Simulation summary

1. Sb2Se3 (Pnma): PBE+D3(BJ) a 11.68 angstrom, b-axis length 3.987 angstrom, unit-cell parameter c 11.32 angstrom, mass per unit volume 6.052 g/cc, avg. NN distance rNN 2.691 angstrom, average spacing between neighboring layers 5.839 angstrom [measured: a = 11.781, b = 3.977, c = 11.631 Å (powder X-ray diffraction, on the paper's own axes), density 5.81 g/cm³ (orthorhombic, 298 K)]
2. In₃P₂Sb (C222): DFT-PBE bulk modulus B0 50 GPa
3. spinel Sn3N4 (Fd-3m), neutral Sn vacancy (4-fold site), 28-atom cell: mBJ (remark: doubtful) calculated max. energy gap near EF 0.285 eV [measured: undoped Sn3N4 (Fd-3m): band gap 1.6 eV (powder, soft X-ray absorption and emission spectroscopy)]
4. GeBi₂Te₄, Cd atom occupying a Bi lattice site (CdBi) (site 2 of 2) in a sheet, substitution level 1/8: DFT-PBE (remark: doubtful) total spin moment per cell 0.000 Bohr magnetons, maximum local spin moment 0.000 Bohr magnetons
5. WSSe (P3̄m1), 2D sheet, 4 layers thick: PBE+D3(BJ) cleavage energy 0.63 J m⁻²
6. HfTa2ZrSi4 (Pmm2), neutral Ta-on-Zr antisite, 32-atom cell, from the pure elements: DFT (r2SCAN) energy of formation 0.27 eV
7. TaTiSi₂ (P6̄m2): DFT-PBEsol wavenumber of the lowest-lying optical phonon at the Brillouin zone centre (negative if imaginary) 134.8 cm-1
8. SnSSe (C2/m): PBE+D3(BJ) volume 24.1 Å^3/atom